Calculated properties

| crystal | space group | system | experimental value | theory | result |
|---|---|---|---|---|---|
| GeSiCSn | R3m | -2% biaxial strain in the (0001) plane | - | PBE+D3(BJ) | density of states within about 0.2 eV of the Fermi level 0.064 states/eV per atom |
| Bi4PO4Br | C2/m | - | - | DFT-PBE | hole mass (harmonic mean over directions) 0.570 m_e |
| LaRu3Si2 | P6/mmm | -1.6% biaxial strain in the (0001) plane | - | DFT-PBEsol | strain normal to the (0001) plane 1.760 % |
| MgBe2N2 | P-3m1 | - | volume 7.70 Å³/atom (diffraction) | DFT-PBEsol | volume 7.6 Å³/atom |